Q: What does GGA-PBEsol give for Ni2Na in No. 227?
A: The D_calc is 5.746 g/cm3, the mean nearest-neighbor separation is 2.569 Å, the lattice constant a is 6.872 Å and the mean distance between the nickel site and the 6 closest atoms is 2.430 Å.

Task: estimate the r²SCAN result for YPdSn in F-43m.
Answer: D_calc 7.210 g/cm3, mean nearest-neighbor separation 2.864 Å, lattice constant a 6.614 Å and mean distance between the yttrium site and the 4 closest atoms 2.864 Å

Q: What does GGA-PBEsol give for IrLiCs2C6N6 in No. 225 (+3.6% biaxial strain in the (001) plane)?
A: The D_calc is 3.209 g/cm3, the mean nearest-neighbor separation is 1.615 Å, the shortest center-to-vertex distance in the C coordination polyhedron is 1.172 Å, the maximum distance from C to its first-shell neighbors is 1.175 Å and the out-of-plane strain normal to (001) is -1.763 %.

Q: What does GGA-PBE give for K2GeO3 (potassium metagermanate) in No. 15?
A: The D_calc is 2.779 g/cm3, the mean nearest-neighbor separation is 2.067 Å, the lattice constant a is 6.099 Å, the lattice parameter b is 11.41 Å, the unit cell dimension c is 7.146 Å and the conventional-cell β is 107.2 deg.
Experimentally, K2GeO3 (phase not stated) has a density of 3.4 g/cm³ (294.65 K).

Task: estimate the PBE+D3(BJ) result for MgSnO2 in No. 129.
Answer: D_calc 5.028 g/cm3, mean nearest-neighbor separation 2.061 Å, lattice constant a 3.879 Å, unit cell dimension c 7.683 Å and mean distance between the magnesium site and the 4 closest atoms 1.997 Å

Q: What does r²SCAN give for Al2SiO5 in No. 15?
A: The D_calc is 3.994 g/cm3, the mean nearest-neighbor separation is 1.779 Å, the lattice constant a is 9.396 Å, the lattice parameter b is 4.670 Å, the unit cell dimension c is 6.623 Å and the conventional-cell β is 112.0 deg.
In experiments on Al2SiO5 (andalusite, Pnnm), the density is 3.2 g/cm³ (293 K).

Task: estimate the r²SCAN result for Sb3Te4 in P63/m.
Answer: D_calc 5.990 g/cm3, mean nearest-neighbor separation 3.014 Å, lattice constant a 11.44 Å, unit cell dimension c 4.283 Å and mean distance between the antimony site and the 8 closest atoms 3.411 Å

Q: What does GGA-PBE give for Hg7S6Se in No. 160?
A: The D_calc is 7.213 g/cm3, the mean nearest-neighbor separation is 2.603 Å, the lattice constant a is 4.269 Å, the unit cell dimension c is 73.30 Å and the mean distance between the mercury site and the 4 closest atoms is 2.616 Å.

Task: estimate the GGA-PBE result for SrCu2PbSe4 in Ama2.
Answer: D_calc 5.881 g/cm3, mean nearest-neighbor separation 2.583 Å, lattice constant a 11.41 Å, lattice parameter b 10.66 Å, unit cell dimension c 6.856 Å and mean distance between the lead site and the 4 closest atoms 2.810 Å

Task: estimate the GGA-PBE result for Mg2Pt in No. 225.
Answer: D_calc 6.537 g/cm3, mean nearest-neighbor separation 2.719 Å, lattice constant a 6.280 Å and mean distance between the magnesium site and the 4 closest atoms 2.719 Å

Q: What does GGA-PBE give for ZnCdS2 in No. 122?
A: The D_calc is 4.380 g/cm3, the mean nearest-neighbor separation is 2.415 Å, the lattice constant a is 5.710 Å, the unit cell dimension c is 11.25 Å and the mean distance between the sulfur site and the 4 closest atoms is 2.464 Å.

Q: What does GGA-PBEsol give for Sn2SbTaO6 in No. 25?
A: The D_calc is 7.054 g/cm3, the mean nearest-neighbor separation is 2.034 Å, the lattice constant a is 3.981 Å, the lattice parameter b is 5.651 Å, the unit cell dimension c is 6.657 Å and the mean distance between the tantalum site and the 4 closest atoms is 1.930 Å.

Q: What does GGA-PBE give for PbSi11 in No. 8?
A: The D_calc is 3.278 g/cm3, the mean nearest-neighbor separation is 2.384 Å, the lattice constant a is 17.26 Å, the lattice parameter b is 3.940 Å, the unit cell dimension c is 7.901 Å and the conventional-cell β is 103.3 deg.

Q: What does r²SCAN give for Ga4PAs3 in No. 25?
A: The D_calc is 5.026 g/cm3, the mean nearest-neighbor separation is 2.409 Å, the lattice constant a is 3.966 Å, the lattice parameter b is 7.937 Å, the unit cell dimension c is 5.612 Å and the mean distance between the gallium site and the 4 closest atoms is 2.430 Å.

Q: What does GGA-PBEsol give for Ta3C2Si in No. 194?
A: The D_calc is 13.04 g/cm3, the mean nearest-neighbor separation is 2.267 Å, the lattice constant a is 3.124 Å, the unit cell dimension c is 17.92 Å and the average distance from the Ta site to its first coordination shell is 2.200 Å.

Q: What does GGA-PBE give for Cr3Si-type Nb3Sb (+1.6% uniaxial strain along [001])?
A: The D_calc is 8.936 g/cm3, the mean nearest-neighbor separation is 2.719 Å, the shortest center-to-vertex distance in the Nb coordination polyhedron is 2.623 Å, the maximum distance from Nb to its first-shell neighbors is 3.271 Å and the mean transverse normal strain is -0.375 %.
As measured, unstrained Nb3Sb (β-W, Pm-3n) has a density of 9.126 g/cm³.

Q: What does PBE+D3(BJ) give for TaRe2SnSe3S5 in P3m1?
A: The D_calc is 7.489 g/cm3, the mean nearest-neighbor separation is 2.495 Å, the lattice constant a is 3.371 Å, the unit cell dimension c is 24.09 Å and the mean distance between the rhenium site and the 6 closest atoms is 2.438 Å.

Task: estimate the GGA-PBEsol result for TaAs (tantalum monoarsenide) in No. 109.
Answer: D_calc 12.42 g/cm3, mean nearest-neighbor separation 2.598 Å, lattice constant a 3.434 Å, unit cell dimension c 11.60 Å and mean distance between the tantalum site and the 6 closest atoms 2.604 Å
Measurements on it find a = 3.438, c = 11.648 Å (tetragonal I4_1md, 300 K, synchrotron powder XRD).

Q: What does GGA-PBEsol give for LiKSb2F12 in No. 166?
A: The D_calc is 2.902 g/cm3, the mean nearest-neighbor separation is 1.957 Å, the lattice constant a is 5.737 Å, the unit cell dimension c is 31.17 Å and the mean distance between the potassium site and the 6 closest atoms is 2.583 Å.

Q: What does GGA-PBE give for FeMgO2 in No. 123?
A: The D_calc is 4.531 g/cm3, the mean nearest-neighbor separation is 2.010 Å, the lattice constant a is 3.776 Å, the unit cell dimension c is 2.882 Å and the mean distance between the magnesium site and the 8 closest atoms is 2.375 Å.

Task: estimate the PBE+D3(BJ) result for Bi2Te3 in R-3m.
Answer: D_calc 7.904 g/cm3, mean nearest-neighbor separation 3.104 Å, lattice constant a 4.387 Å, unit cell dimension c 30.28 Å and mean distance between the bismuth site and the 6 closest atoms 3.155 Å
When it is measured, the density is 7.73 g/cm³ (298 K) and a = 4.38, c = 30.36 Å (trigonal, layered).

Task: estimate the GGA-PBE result for Sn2NiAu in No. 146.
Answer: D_calc 9.989 g/cm3, mean nearest-neighbor separation 2.651 Å, lattice constant a 7.266 Å, unit cell dimension c 16.14 Å and mean distance between the nickel site and the 8 closest atoms 2.701 Å

Task: estimate the GGA-PBEsol result for Sn2ZrPbO6 in Fm-3m.
Answer: D_calc 7.294 g/cm3, mean nearest-neighbor separation 2.232 Å, lattice constant a 8.317 Å and mean distance between the tin site and the 12 closest atoms 2.941 Å

Task: estimate the GGA-PBE result for LiSrLaZr3O9 in P3m1.
Answer: D_calc 4.966 g/cm3, mean nearest-neighbor separation 2.108 Å, lattice constant a 5.852 Å, unit cell dimension c 7.343 Å and mean distance between the zirconium site and the 6 closest atoms 2.100 Å

Q: What does GGA-PBEsol give for SiSn in No. 156?
A: The D_calc is 4.548 g/cm3, the mean nearest-neighbor separation is 2.518 Å, the lattice constant a is 4.205 Å, the unit cell dimension c is 10.50 Å and the mean distance between the tin site and the 4 closest atoms is 2.695 Å.

Q: What does GGA-PBEsol give for Cu3Ru in No. 12?
A: The D_calc is 10.08 g/cm3, the mean nearest-neighbor separation is 2.484 Å, the lattice constant a is 8.626 Å, the lattice parameter b is 2.484 Å, the unit cell dimension c is 4.546 Å and the conventional-cell β is 99.47 deg.

Q: What does LDA give for HgCd3Te4 in No. 215 (-1% biaxial strain in the (001) plane)?
A: The D_calc is 6.585 g/cm3, the mean nearest-neighbor separation is 2.777 Å, the shortest center-to-vertex distance in the Te coordination polyhedron is 2.775 Å, the maximum distance from Te to its first-shell neighbors is 2.790 Å and the out-of-plane strain normal to (001) is 1.386 %.

Q: What does GGA-PBE give for V6GeSi in No. 200 (+0.5% uniaxial strain along [001])?
A: The D_calc is 6.356 g/cm3, the mean nearest-neighbor separation is 2.389 Å, the shortest center-to-vertex distance in the V coordination polyhedron is 2.288 Å, the maximum distance from V to its first-shell neighbors is 2.911 Å and the mean transverse normal strain is -0.169 %.

Q: What does GGA-PBE give for VTi2HfN4 in No. 10?
A: The D_calc is 7.850 g/cm3, the mean nearest-neighbor separation is 2.140 Å, the lattice constant a is 5.260 Å, the lattice parameter b is 3.066 Å, the unit cell dimension c is 5.310 Å and the conventional-cell β is 109.6 deg.

Q: What does rev-vdW-DF2 give for Ga4Tl4SSe7 in No. 156 (at 2 GPa)?
A: The D_calc is 6.763 g/cm3, the mean nearest-neighbor separation is 2.568 Å and the average distance from the Tl site to its first coordination shell is 2.660 Å.

Q: What does GGA-PBEsol give for Au3Sb in No. 187?
A: The D_calc is 15.41 g/cm3, the mean nearest-neighbor separation is 2.874 Å, the lattice constant a is 3.097 Å, the unit cell dimension c is 9.242 Å and the shortest Au nearest-neighbor distance is 2.826 Å.

Q: What does GGA-PBE give for Cd2HgS3 in No. 186?
A: The D_calc is 5.467 g/cm3, the mean nearest-neighbor separation is 2.576 Å, the lattice constant a is 4.213 Å, the unit cell dimension c is 20.62 Å and the mean distance between the cadmium site and the 4 closest atoms is 2.573 Å.